crystal; space group; system; functional; remark; result; experiment
intermetallic Sr₅Ga₂; C2/c; -; r2SCAN+SOC; doubtful: it includes the strain energy of another functional's geometry; E_f -0.3 eV per atom; -
lithium thallium gallium fluoride (LiTl₂GaF₆); P3̄m1; (112̄0) face, 8.8 Å film; PBEsol; -; valence band maximum below the vacuum level 7.2 eV; -
manganese palladium oxide (MnPdO₄); C2/m; -; HISS; not the ground state; effective mass of electrons 0.87 m_e; -
intermetallic La₆Ru₂Zn; C2/m; (010) face, 10.5 Å film; PBEsol; -; work function φ 3.0 eV; -
WRhPt; Imm2; (010) surface, 9.7 Å film; r2SCAN; -; specific surface energy 3.3 J/m^2; -
barium strontium copper arsenide (BaSr₂Cu₃As₃); R32; -; PBEsol; -; E_f -0.8 eV per atom; -
FeCd₄OSe₄; I4̄; (100) face, 9.1 Å film; r2SCAN+rVV10; -; calculated bandgap 0.0 eV; -
intermetallic PuRh₃; Pm3̄m; -; r2SCAN; -; "unit-cell edge length a 3.969 Å; ρ 14.68 g cm⁻³; average nearest-neighbour interatomic distance 2.807 Å; minimum interatomic distance 2.807 Å"; a = 4.009 Å (diffraction)
La2STe2; Cmc21; Sb substituting for Te (10-fold site), 1 in 12; HSE06; -; substitution energy E_sub 2.1 eV; -
indium aluminum arsenide (InAlAs₂); Amm2; antimony at the arsenic position (Sb_{As}) (next to 1 As), 1 in 18; MACE-MPA-0 (machine-learned potential); -; substitution energy E_sub -0.2 eV; -
K2MnI5; I4mm; (100) surface, 12.5 Å film; PBEsol; -; valence band maximum below the vacuum level 5.6 eV; -
AlB₃PAs₃; Pm; -; vdW-DF3-opt1; -; near-Fermi-level density of states (DOS, window half-width ≈ 0.4 eV) 0.047 states/eV per atom; -
tantalum nickel phosphide (Ta₄NiP); P4/mcc; (101) face, 7.6 Å film; LDA; -; calculated bandgap 0.0 eV; -
Bi2Sb2Se3Te3; P2/m; -; PET-MAD-S 1.6 (machine-learned potential); doubtful: it includes the strain energy of another functional's geometry; E_f -0.3 eV per atom; -
SnGeSSe; P21/m; sheet, 2 layers; LDA; -; cleavage energy 0.3 J/m^2; -
TiW6; R-3m; Hf substituting for Ti, 1 in 4; r2SCAN; -; "unit-cell edge length a 4.484 Å; cell length c 19.26 Å; average distance from the dopant site to its 8 nearest neighbors 2.788 Å; relative change in volume per atom 0.964 %"; -
Fr2SbAs2; C2/m; -; r2SCAN; -; E_f -0.5 eV per atom; -
TaZr₃C₂N₂; R3̄m; (112̄0) face, 8.0 Å film; HSE06; -; calculated bandgap 0.0 eV; -
scandium nickel silicide (ScNiSi₃); Cmmm; neutral scandium self-interstitial (Scᵢ), 50-atom cell; PBEsol; -; near-Fermi-level density of states (DOS, window half-width ≈ 0.4 eV) 0.241 states/eV per atom; -
ZrGe₂N₄; I4̄2d; -; HSE06; -; calculated bandgap 4.0 eV; -
YLaBC₂; I4mm; (100) face, 7.5 Å film; HSE06; doubtful: it includes the strain energy of another functional's geometry; specific surface energy 1.4 J/m^2; -
Ga₂Si₂O₇; P2₁/c; (010) face, 9.4 Å film; HSE06; -; calculated min. direct gap 4.564 eV; -
intermetallic Fe₂Al; P3̄m1; (0001) face, 7.6 Å film; LDA; -; total magnetic moment per atom 1.3 μB per atom; -
intermetallic NiAl₂; I4/mmm; (100) face, 6.0 Å film; HSE06; -; calculated bandgap 0.0 eV; -
MgAg2GeO4; I-4; (100) surface, 10.0 Å film; HSE06; -; valence band maximum below the vacuum level 7.0 eV; -
cobalt nickel germanide (CoNiGe); -; (101̄0)-oriented film, about 11 Å thick (on the ordered crystal's own axes), with Pt for the outermost Co; BEEF-vdW; -; work function φ 5.3 eV; -
zirconium indium antimonide (ZrInSb₂); Amm2; yttrium at the zirconium position (Y_{Zr}), 1 in 6; LDA; doubtful: it includes the strain energy of another functional's geometry; substitution energy E_sub -0.7 eV; -
Ti4C2SSe; P-6m2; (11-20) surface, 8.0 Å film; LDA; -; work function φ 4.2 eV; -
AlGa₅As₃Sb₃; Pm; neutral aluminum-on-gallium antisite defect (Al_{Ga}) (site 5 of 5), 24-atom cell; PBEsol0; -; "calculated largest energy gap near the Fermi level 0.960 eV; calculated HOMO-LUMO energy gap ΔEHL 0.960 eV"; -
AgCu2AlS4; I-42m; -; r2SCAN; -; "unit-cell edge length a 5.432 Å; cell length c 10.38 Å"; -
SC16 GaAs; Pa3̄; -; WC; -; calculated bandgap 0.0 eV; GaAs (phase not stated): band gap 1.43 eV (E0 gap)
intermetallic BaAg₂Al; R3̄m; -; HISS+SOC; -; "near-Fermi-level density of states (DOS, window half-width ≈ 0.2 eV) 0.461 states/eV per atom; mean Fermi velocity ⟨vF⟩ 6.766 10⁵ m/s"; -